Calculated properties

crystal	symmetry	system	functional	calculated electronic band gap [eV]	experiment
SnSiO4	F-43m	-	HSEsol	4.85	-
Ag-Cu-Ni-Sn compound Ag3Cu2NiSn2	R3m	-	WC	0.00	-
Zn2GeHfO6	R3	-	GLLB-SC	4.98	-
SiGe	P-3m1	uniaxial strain ∥ [0001]: -4.5%	r²SCAN	0.33	Si0.5Ge0.5 (alloy, amorphous): optical gap 1.43 eV (film, hydrogenated a-Si,Ge:H, about 50 at.% Ge, magnetron sputtered, Tauc plot)
Ba2ZrTiO6	Pmm2	at 3 GPa	HSE03	3.65	Ba2ZrTiO6 (alloy, Pm-3m) at ambient pressure: band gap 3.3 eV (diffuse reflectance)
ZrO2	P42/nmc	-1% uniaxial strain along [001]	HSE06@PBE	6.00	unstrained ZrO2 (tetragonal, P42/nmc): band gap 5.8 eV
W2Mo2S7Se	P3m1	at 0.5 GPa	LDA	0.66	-
HfTi2SiO8	Pm	-	r²SCAN	2.16	-